Computed values

Compound & Symmetry & System & Method & Remark & Result & lab value \\
\hline
Ta2MnBa3O9 & P-3m1 & - & PBE+U & - & lattice constant a 5.873 Å; lattice constant c 7.232 Å & a = 5.814, c = 7.156 Å (hexagonal perovskite, ceramic, 298 K) \\
cubic TiSrO3 & - & on the lattice of CaTiO3 & PET-OMat-S (machine-learned potential) & - & longitudinal speed of sound in a polycrystal 8.339 km/s; transverse speed of sound in a polycrystal 4.805 km/s; elastic Debye temperature 698.6 K & TiSrO3 (perovskite, Pm-3m): longitudinal speed of sound = 8.03 km/s (isotropic aggregate), transverse speed of sound = 4.77 km/s (isotropic aggregate value); unstrained TiSrO3 (perovskite, cubic, Pm-3m): Debye temperature = 689.6 K (298 K, from elastic constants, Hill average of single-crystal constants, ultrasonic pulse) \\
trigonal Te & - & - & PET-MAD-S 1.6 (machine-learned potential) & without LO-TO splitting & top optical phonon 138 cm⁻¹ & highest zone-centre phonon = 141 cm⁻¹ (Raman at room temperature) \\
GaYN2 & P3m1 & - & SCAN & doubtful: it includes the strain energy of another functional's geometry & energy of formation -0.97 eV per atom & - \\
MoPBr & P-6m2 & - & LDA & - & density of states within about 0.2 eV of the Fermi level 0.844 states/eV per atom & - \\
Al2SbAs & P-4m2 & - & PBEsol0 & - & calculated band gap 2.00 eV & - \\
VS2 & P42/mnm & - & LDA & doubtful: it includes the strain energy of another functional's geometry & energy of formation -0.95 eV per atom & - \\
Os2N3F3 & C2 & - & PBEsol & - & mean distance from the Os site to its 5 nearest neighbours 1.906 Å & - \\